{"compound": "In₄Ga₃BN₈", "space_group": "#6", "method": "GGA-PBEsol", "direction-averaged hole mass m_h (harmonic mean) [m₀]": 0.157}
{"compound": "SrPbZr₂O₆", "space_group": "#25", "system": "-0.8% biaxial strain in the (010) plane", "method": "DFT-LDA", "remark": "doubtful", "conduction-band effective mass [m₀]": 1.28}
{"compound": "hexagonal diamond tin", "space_group": "#194", "system": "-2% biaxial strain in the (11-20) plane", "method": "GGA-PBEsol", "min. optical phonon freq. at Γ (imag. as negative) [cm^-1]": 20.87}
{"compound": "YbO", "space_group": "Fm-3m", "method": "r2SCAN+D3(BJ)-ATM", "cell volume per atom [Å³/atom]": 13.5, "lab value": "volume = 14.35 Å³/atom (diffraction)"}
{"compound": "antifluorite magnesium stannide", "space_group": "#225", "method": "PBE+rVV10L", "computed band gap [eV]": 0.00, "lab value": "band gap = 0.33 eV (antifluorite, 0 K)"}
{"compound": "Sc2AlRuO6", "space_group": "R3", "method": "rSCAN", "electronic DOS in a window of about ±0.2 eV centered on the Fermi energy [states/eV per atom]": 0.514, "spin polarisation near the Fermi level [%]": -99.96, "largest atomic spin magnetic moment [μ_B]": 0.774}
{"compound": "MgCd₂S₂Se", "space_group": "#156", "system": "-2.4% biaxial strain in the (11-20) plane", "method": "DFT-LDA", "strain energy [meV atom⁻¹]": 7.803, "average in-plane normal stress (+ tensile, − compressive) [GPa]": -2.063}
{"compound": "hexagonal potassium bismuthide", "space_group": "#194", "method": "PET-OMAD-S (machine-learned potential)", "G_VRH [GPa]": 6.23, "Hill Young's modulus E_H [GPa]": 15.61, "elastic stiffness coefficient c11 [GPa]": 21.10, "elastic stiffness coefficient c12 [GPa]": 8.52, "elastic stiffness coefficient c13 [GPa]": 3.00, "elastic stiffness coefficient c33 [GPa]": 23.49}
{"compound": "Zn₂Sn₂P₃As", "space_group": "#5", "system": "+2% biaxial strain in the (010) plane", "method": "GGA-PBE", "remark": "doubtful: the gap is so narrow that the bands may be inverted", "direction-averaged hole mass m_h (harmonic mean) [m₀]": 0.117}
{"compound": "copper gallium disulfide", "space_group": "#123", "system": "-1.6% uniaxial strain along [001]", "method": "PBE+D3(BJ)", "cell volume per atom [Å³/atom]": 15.4, "lab value": "unstrained CuGaS2 (I-42d): volume = 18.75 Å³/atom (diffraction)"}
{"compound": "Cd₃SSeTe", "space_group": "#9", "method": "Stillinger-Weber (force field)", "G_VRH [GPa]": 28.70, "Hill Young's modulus E_H [GPa]": 72.54, "Γ-point frequency of the computational cell's topmost phonon branch [cm^-1]": 349.9, "energy measured from that of the Cm ordering with an unlike-pair fraction of 71% [meV atom⁻¹]": -0.296}
{"compound": "Pd6Ge2Si", "space_group": "P-6", "method": "PET-MAD-S 1.6 (machine-learned potential)", "G_VRH [GPa]": 36.23, "Hill Young's modulus E_H [GPa]": 100.9, "elastic stiffness coefficient c11 [GPa]": 207.5, "elastic stiffness coefficient c12 [GPa]": 143.6, "elastic stiffness coefficient c13 [GPa]": 144.2, "elastic stiffness coefficient c33 [GPa]": 156.7}
{"compound": "copper monoselenide", "space_group": "#129", "method": "DFT-LDA", "remark": "doubtful: it includes the strain energy of another functional's geometry", "formation enthalpy [eV/atom]": -0.07, "lab value": "CuSe (P63/mmc): formation enthalpy = -33.5 kJ/mol (powder, 298.15 K, EMF)"}
{"compound": "Ga₅AlN₆", "space_group": "#146", "method": "DFT-LDA", "direction-averaged hole mass m_h (harmonic mean) [m₀]": 0.480}
{"compound": "ScZnAlO₄", "space_group": "#160", "system": "-1% biaxial strain in the (0001) plane", "method": "MACE-MPA-0 (machine-learned potential)", "cell volume per atom [Å³/atom]": 11.0}
{"compound": "Sn₂SSe", "system": "two-dimensional structure, on the lattice of Pb2SSe", "method": "GGA-PBEsol", "average nearest-neighbour interatomic distance [Å]": 2.617, "thickness t measured between outermost atomic centres [Å]": 2.720, "average distance from the Sn site to its 5 nearest neighbors [Å]": 2.936}